Computed values

compound; symmetry; case; method; remark; computed Eg [eV]; measured
MgMoO4; I41/amd; -; DD-r2SCANH; -; 6.56; MgMoO4 (C2/m): optical gap = 4.97 eV (the energy at which the edge's Urbach tails converge, from 100 to 500 K, by optical absorption, on a single crystal)
ordered IrPTe0.75S0.25; R3, No. 146; under biaxial strain of -1.5% in the (0001) plane; DFT (r2SCAN); -; 1.04; -
ferroelectric orthorhombic zirconia; -; [001], [010] shear strain component = +3.6%; DFT (r2SCAN); -; 4.36; unstrained ZrO2 (phase not stated): band gap = 6.0 eV (298 K)
CsGaTe2; P4_2/m, No. 84; -; hybrid DFT (HSE06); -; 2.20; -
double perovskite MgLa2GeO6; -; -; GW (G0W0 from HSE06); -; 6.86; -
GaAl2As2Sb; I-4m2, No. 119; +0.75% uniaxial strain parallel to [100]; evGW@r2SCAN; -; 1.86; -
Sn3Ge3Se2Te4; Cm, No. 8; under 6 GPa pressure; DFT (LDA); doubtful: the gap is so narrow that the bands may be crossed or inverted; 0.13; -
Li5AgH4At2; C222; -; DFT (PBEsol); -; 1.52; -
NaLi2Sb; Fm-3m; -; HSE12; -; 1.41; -
YAl2S3; P-3m1, No. 164; -; TM; -; 0.00; -
VS (vanadium monosulfide); Cm, No. 8; in the unit cell of NbS; r2SCAN+rVV10; -; 0.00; -
VO2 (vanadium dioxide); Fm-3m, No. 225; in the unit cell of CrO2; PBEsol+U+SOC; -; 0.00; unstrained VO2 (monoclinic): band gap = 0.7 eV (semiconducting phase below 68 C)